* In2GaP3 (P3m1), +0.75% uniaxial strain along [0001]: DFT-PBEsol mean lateral strain ε<sub>lat</sub> -0.172 %
* HCdSCl (P6<sub>3</sub>mc): DFT-PBE (remark: without LO-TO splitting) ω<sub>max</sub>(Γ) 2597 cm⁻¹
* CeIrAs (P6<sub>3</sub>/mmc): DFT-PBEsol D<sub>calc</sub> 11.42 g/cm³, avg. NN distance r<sub>NN</sub> 2.670 angstrom, a-axis lattice constant 4.254 angstrom, length of lattice vector c 7.555 angstrom, average Ir-site bond length (3 nearest neighbors) 2.456 angstrom
* Bi<sub>2</sub>SbGaTe<sub>6</sub> (Cm): r2SCAN+rVV10 (remark: doubtful) DOS near E<sub>F</sub> (about ±0.2 eV) 0.100 states/eV per atom
* AlB<sub>2</sub>N<sub>3</sub> (Cm): DFT (LDA) mean atomic volume 8.8 A^3/atom
* TaOTe (Cmmm): MACE-MPA-0 (machine-learned potential) bulk modulus B<sub>0</sub> 119 GPa
* orthorhombic LaScO3 (Pnma): MACE-MPA-0 (machine-learned potential) mean atomic volume 13.5 A^3/atom [experimental value: volume 13.31 Å³/atom (diffraction)]
* ordered W<sub>0.75</sub>Mo<sub>0.25</sub>Te<sub>2</sub> (Pm), +0.75% [001] uniaxial strain: PBE+D3(BJ) computed bandgap 0.00 eV